In3AsTe3 (space group R3m) by r2SCAN+rVV10 => magnetization M 0.00 μB/atom
SrPbGeSe4 (space group Ama2, No. 40) by DFT-r2SCAN => magnetization M 0.00 μB/atom
CaScCo4Si4 (space group P4/mmm, No. 123) by r2SCAN, for the best-conducting or the mean polarisation => lowest plasmon excitation energy (polarization-averaged or polarized along the best-conducting direction) 2.09 eV
Zr6MoSb2 (space group P-62m, No. 189), wavelength: 633, thickness: 10 by DFT-PBEsol => plasma energy (minimum over polarisation directions) 1.84 eV, median-to-maximum ratio of the plasma frequencies along the three principal axes 0.55, reflectivity at 633 nm 55 %, −ε1/ε2 at 633 nm 0.00, CIELAB lightness 79, CIE a* -2
Ni3O4 (space group Cmmm, No. 65) by DFT-r2SCAN => calculated min. direct gap 0.64 eV
PmNbO4 (space group C2/c) by r2SCAN, at 300 K with vibrations => V(300 K) from r2SCAN with phonon contributions 13.35 Å3/atom
ZnRe2O8 (space group P-3m1, No. 164) by DFT-r2SCAN => magnetization M 0.00 μB/atom
LiAlF4 (space group C2/c, No. 15) by r2SCAN, of the electrons alone, at long wavelengths => refraction index 1.354, refractive index anisotropy (Δn) 0.014
baddeleyite-type LuOF by DFT-r2SCAN => static εr 9.8
orthorhombic NaTaO3 (space group Pnma, No. 62) by DFT-r2SCAN => calculated min. direct gap 3.23 eV [expt.: band gap = 4.1 eV (orthorhombic, direct)]
BaScO2(OH) (space group Pmc21, No. 26) by DFT-r2SCAN => volumetric mass density 5.02 g/cc, energy above the lowest-energy combination of other phases 68 meV/atom, energy of cohesion 5.66 eV per atom
ordered TaO2I0.5Cl0.5 (space group Amm2, No. 38) by r2SCAN, of the electrons alone => refractive index anisotropy (Δn) 0.333, refraction index 2.348
Lu2SnC MAX phase by DFT-r2SCAN => E_f -0.70 eV per atom
LaGeSi (space group I41md, No. 109) by isotropic Eliashberg theory in PBEsol => isotropic Migdal–Eliashberg critical temperature 4.1 K
Rb2SBr6 (space group Fm-3m, No. 225) by r2SCAN+rVV10 => volumetric mass density 4.11 g/cc, energy above the lowest-energy combination of other phases 3 meV/atom, energy of cohesion 2.46 eV per atom
CsAu4Cd4 (space group P4/mmm, No. 123) by r2SCAN+rVV10 => volumetric mass density 10.91 g/cc, energy of cohesion 2.53 eV per atom, density of states at the Fermi level 0.32 per eV per atom
CuReN2 (space group P63/mmc, No. 194), without spin polarization by DFT-r2SCAN => calculated bandgap energy 0.62 eV
ordered LiSn0.5Ge0.5O2 (space group Cm, No. 8) by DFT-PBEsol => maximum thickness-shear mode (TSM) coupling k² 6.2 %, highest e31,f of a substrate-clamped film 0.84 C/m2, maximum energy harvesting figure of merit e31,f²/ε 4.5 GPa
I2O5 (space group P21/c, No. 14) by G0W0 with spin-orbit coupling => calculated bandgap energy 4.36 eV
Bi2O2Se (space group I4/mmm) by DFT-r2SCAN (remark: without LO-TO splitting) => highest phonon wavenumber at q = 0 (without LO–TO splitting) 433 cm^-1
BaSrBiTaO6 (space group R3, No. 146) by DFT-HSE06 => volume 15.3 Å3/atom
ScRhTe (space group F-43m), start: r²SCAN by G₀W₀@r2SCAN => smallest direct quasiparticle gap from G0W0 on top of r2SCAN 0.73 eV, minimum direct gap minus fundamental gap from G0W0 on top of r2SCAN 0.00 eV
Tl3InCl4 (space group R-3m, No. 166) by r2SCAN+rVV10 (remark: without LO-TO splitting) => highest phonon wavenumber at q = 0 (without LO–TO splitting) 143 cm^-1
SrNb2O6 (space group P-31m, No. 162) by DFT-HSE06 => calculated bandgap energy 5.29 eV [expt.: SrNb2O6 (P21/c): band gap = 4.18 eV (powder, UV-vis diffuse reflectance absorption edge)]